First-principles data

Crystal; Space group; Case; measured; Functional; Remark; Result
Ni5GaP; P4/mmm; (100) plane strained biaxially by +1.6%; -; r2SCAN+rVV10; -; "density of states within about 0.2 eV of the Fermi level 0.175 states/eV per atom; energy relative to the unstrained cell 5.410 meV/atom; mean in-plane stress, positive in tension 4.660 GPa"
dry ice (carbon dioxide); -; under 4 GPa; CO2 (Pa-3) at ambient pressure: volume 14.82 Å³/atom (150 K, diffraction); r2SCAN+D3(BJ); -; volume 11 Å³ per atom
Li4OBr2; I4/mmm; (110) plane strained biaxially by -1%; -; r2SCANh; -; theoretical smallest direct gap 6.476 eV
Li7NbO6; R3; (11-20)-plane biaxial strain: +2%, cell clamped out of plane; -; HSE06@PBE; -; theoretical band gap 5.7 eV
Au4Zn2Al; I4/mmm; -; -; AM05; doubtful: it relaxed to a cell whose proportions differ from the given one's by over 8%; density of states within about 0.2 eV of the Fermi level 0.289 states/eV per atom
Sc4GeTe3; Pm-3m; Immm ordering, 50% unlike pairs; -; r2SCAN meta-GGA; -; energy of formation -1.2 eV per atom
VMoPd8; P4/m; -; -; SevenNet-0 (machine-learned potential); -; "elastic constant C44 78.37 GPa; Poisson's ratio (Hill average) 0.419; longitudinal speed of sound in a polycrystal 4.455 km/s; transverse speed of sound in a polycrystal 1.661 km/s; elastic Debye temperature 226.9 K"
TlGaSSe; P3m1; -; -; rev-vdW-DF2; -; "elastic constant C44 13.17 GPa; Poisson's ratio (Hill average) 0.254"
Mg4HgS2Te3; Cm; -; -; LAK; -; theoretical band gap 1.9 eV
LuBiO2; R-3m; +1.5% uniaxial deformation along [0001], cell otherwise fixed; -; r2SCAN meta-GGA; -; "mean distance to the nearest neighbour 2.300 Å; shortest distance from O to its first shell of neighbours 2.259 Å; longest distance from O to its first shell of neighbours 2.423 Å"
Cd6S2Se3Te; Cm; (001) plane strained biaxially by -1.6%; -; GW (G0W0@r2SCAN); -; theoretical smallest direct gap 1.264 eV
GeH3Cl; Cmc21; -; -; DD-RSH-CAM; -; theoretical smallest direct gap 8.478 eV
C4HN5; P21/c; (010) plane strained biaxially by +0.8%; -; HSE06+D3(BJ); -; theoretical smallest direct gap 5.199 eV
zinc-blende cadmium oxide; -; -; CdO (Fm-3m): band gap 0.84 eV (100 K, thermoreflectance); r2SCAN meta-GGA; doubtful: the gap is so narrow that the bands may be crossed or inverted; theoretical band gap 0.0 eV
Al6As5Sb; P3m1; -; -; MACE-MPA-0+D3(BJ) (machine-learned potential); -; "shear modulus (Hill average) 32.96 GPa; Young's modulus (Hill average) 87.46 GPa; elastic constant C11 135.6 GPa; elastic constant C12 61.33 GPa; elastic constant C13 54.53 GPa; elastic constant C33 145.7 GPa"
BaPd2S4; P21/m; (001) plane strained biaxially by -0.8%; -; PBE0-1/3; -; theoretical smallest direct gap 3.204 eV
AlGaN2; P3m1; [11-20] axis strained uniaxially by -1.2%; -; DFT (PBEsol); -; volume 11 Å³ per atom
CaPb3Ge2O8; C2; [010] axis strained uniaxially by +0.5%; -; HSE06 hybrid DFT; -; "longest distance from Ca to its first shell of neighbours 2.516 Å; mean transverse strain -0.058 %"
Ti6Al2C; Fm-3m; -; -; BEEF-vdW; -; net moment 0.2 μB per atom
NaTaF6; R-3m; -; -; r2SCAN+rVV10; doubtful: it includes the strain energy of another functional's geometry; energy of formation -3.3 eV per atom
Hf2Ti2NbN5; R-3m; (0001) plane strained biaxially by +2.4%; -; DFT (PBEsol); -; theoretical band gap 0.0 eV
MgVSe2; C2/m; -; -; HSE06 hybrid DFT; -; net moment 0.0 μB per atom
CsKIn2Pb2; P4mm; -; -; PET-MAD-S 1.6 (machine-learned potential); -; "elastic constant C44 3.97 GPa; Poisson's ratio (Hill average) 0.304; longitudinal speed of sound in a polycrystal 2.125 km/s; transverse speed of sound in a polycrystal 1.128 km/s; elastic Debye temperature 111.6 K"
AlGaS2Se; Cmc21; (010)-plane biaxial strain: +1.6%, cell clamped out of plane; -; DD-r2SCANH; -; theoretical smallest direct gap 3.732 eV